DFT results

pyrochroite MnH₂O₂ (space group P3̄m1) / LDA (remark: not the ground state) / cell volume per atom 8.1 Å³ per atom [observed: volume 8.20 Å³/atom (300 K, diffraction)]
WMo3Te8 (space group Pmm2), -1.6% biaxial strain in the (010) plane / TASK (remark: doubtful) / effective mass of electrons 0.46 m_0
InSc₂N₃ (space group I4/mmm) / PBE / E_f -1.13 eV per atom
wurtzite GaN (space group P63mc), +2% biaxial strain in the (0001) plane, other dimensions held / PBE / hole conductivity effective mass (directional harmonic mean) 0.315 m_0 / energy difference ΔE with respect to the unstrained lattice 12.17 meV per atom / mean in-plane normal stress in the tension-positive convention 7.935 GPa [observed: unstrained GaN (P63mc): hole mass 0.6 m_e (300 K)]
Pb₆C₅Ge (space group P31m) / MACE-MPA-0 (machine-learned potential) / lowest zone-center optical phonon frequency (negative if imaginary) 51.13 cm^-1
Ni₂PdIn₃ (space group Cmmm), +3% biaxial strain in the (001) plane / WC / D(E) averaged from about 0.2 eV below to about 0.2 eV above E_F 0.555 states/eV per atom / energy difference ΔE with respect to the unstrained lattice 22.93 meV per atom / mean in-plane normal stress in the tension-positive convention 6.037 GPa
ordered InCl₀.₅I₀.₅ (space group Amm2), -1.5% uniaxial strain along [010] / rev-vdW-DF2 / lattice parameter a 4.733 Å / unit cell dimension b 4.608 Å / length of lattice vector c 12.33 Å / density 4.840 g/cm³ / mean nearest-neighbour distance 3.023 Å / shortest I–neighbor distance in the first coordination shell 3.192 Å
InGa2BN4 (space group P3m1) / PBE0@PBE / calculated band gap E_g 2.71 eV
BaCaZr2O6 (space group Fm-3m) / LDA / calculated smallest direct gap 3.144 eV
MnBi₂S₄, nanosheet, +1% biaxial strain in its plane / PBEsol / magnetic moment per atom 0.71 μB/atom
NaNiHf2F11 (space group C2/m) / r2SCAN / magnetic moment per atom 0.13 μB/atom
BiVO₄ (space group P1̄), at 5 GPa / PBEsol / calculated band gap E_g 1.80 eV